Within GGA-PBEsol, BeMg4Te5 (space group #82) is found to have an elastic constant C13 of 34.17 GPa, an elastic constant C33 of 54.02 GPa, an elastic constant C44 of 19.87 GPa, a νH of 0.336, a polycrystalline longitudinal sound velocity of 3.870 km s⁻¹ and an aggregate shear-wave velocity VS of 1.921 km s⁻¹.
Within GGA-PBEsol, FeRh2In (space group #221) is found to have a total magnetic moment per atom of 1.0 μB/atom.
Within HSE12, Ni3SbI3 (space group #6) is found to have a calculated band gap Eg of 0.0 eV.
ZrTa5B6 (space group C2/m) (+2% biaxial strain in the (001) plane, other dimensions held) was studied in SG4, where its calculated band gap Eg equals 0.0 eV.
Within MACE-MPA-0 (machine-learned potential), La2Sn2Ge (space group #63) (remark: without LO-TO splitting) is found to have a highest Γ-point phonon frequency of 158 1/cm.
Within r²SCAN, dicobalt carbide (space group #60) (using the Co2N cell parameters) is found to have a mean distance to the closest neighbouring atom of 1.871 Å and a mean distance between the carbon site and the 6 closest atoms of 1.885 Å.
Within GGA-PBEsol, B2 RhIn (biaxially strained by -0.5% in the (110) plane) is found to have a volume per atom of 16 Å^3/atom. Experiment gives unstrained RhIn (Pm-3m) a volume of 16.32 Å³/atom (diffraction).
YCo2B2 (space group #70) (using the YIr2B2 cell parameters) was studied in HSE, where its N(E) within ~0.2 eV of EF equals 0.322 states/eV per atom.